Computed values

Mn2Co2B (Ibam) was studied in DFT-r2SCAN, where its V/N equals 11 Å^3/atom. Within r2SCAN+rVV10, monoclinic PbBiSe2Br (#12) is found to have a V/N of 31 Å^3/atom. Within r2SCAN+rVV10, trigonal SrCd2As2 (#164) is found to have a ΔEf of -0.8 eV per atom. monoclinic CuCrF5 (#15) was studied in DFT-r2SCAN, where its V/N equals 12 Å^3/atom. Within DFT-PBE, Ag2PtCl6 (P-31m) is found to have a V/N of 23 Å^3/atom. Within DFT-r2SCAN, hexagonal Y5Zr3Ni16As12 (#189) is found to have a V/N of 15 Å^3/atom. tetragonal CsMoCl4 (#123) was studied in r2SCAN+U+rVV10, where its ρ equals 3.20 g/cm³ and its E_hull (compound itself excluded from the hull) equals 157 meV/atom. Within DFT-r2SCAN, tetragonal YNi2BP2 (#139) is found to have a ρ of 5.58 g/cm³, an E_hull (compound itself excluded from the hull) of 224 meV/atom, an E_coh per atom of 5.13 eV per atom and a DOS(EF) of 0.21 per eV per atom. Within DFT-r2SCAN, Rb2MgW2O8 (C2/m) is found to have a net spin moment of 0.0 Bohr magnetons per atom. tetragonal BaLu2F8 (#119) was studied in DFT-PBE, where its net spin moment equals 0.0 Bohr magnetons per atom. hexagonal LaRh3B2 (#191) (compare: mixture) was studied in DFT-PBEsol, where its PBEsol equilibrium volume equals 13.35 Å^3/atom and its PBEsol formation enthalpy ΔHf at 0 K equals -0.699 eV per atom. In experiments on LaRh3B2 (P6/mmm), the volume is 13.63 Å³/atom (diffraction). Within r2SCAN+rVV10, tetragonal TiCuGeAs (#129) is found to have a ρ of 7.17 g/cm³, an E_hull (compound itself excluded from the hull) of 57 meV/atom, an E_coh per atom of 4.53 eV per atom and a DOS(EF) of 0.21 per eV per atom. tetragonal Na3Mn2NiP3 (#129) (transition: Néel) was studied in r2SCAN linear response, where its Weiss constant θ from linear-response Jij equals -3071 K and its linear-response magnon bandwidth W equals 166 meV. Within DFT-PBE, tetragonal YNiBN (#129) is found to have a bulk modulus B0 of 180 GPa. Within DFT-HSE06, tetragonal LiTiF4 (#109) is found to have a calculated direct gap Eg^dir of 2.96 eV. Within DFT-r2SCAN, CsB3O5 (Cc) is found to have a largest e33 over all crystal orientations of 0.44 C/m², a maximum longitudinal piezoelectric strain coefficient of 25.3 pC/N, a maximum longitudinal piezoelectric voltage coefficient of 323.7 mV m/N, a maximum shear piezoelectric coefficient of 26.8 pC/N, a hydrostatic piezoelectric coefficient dh of 22.5 pC/N and a maximum thickness-mode coupling k_t² for longitudinal bulk acoustic waves of 11.6 %.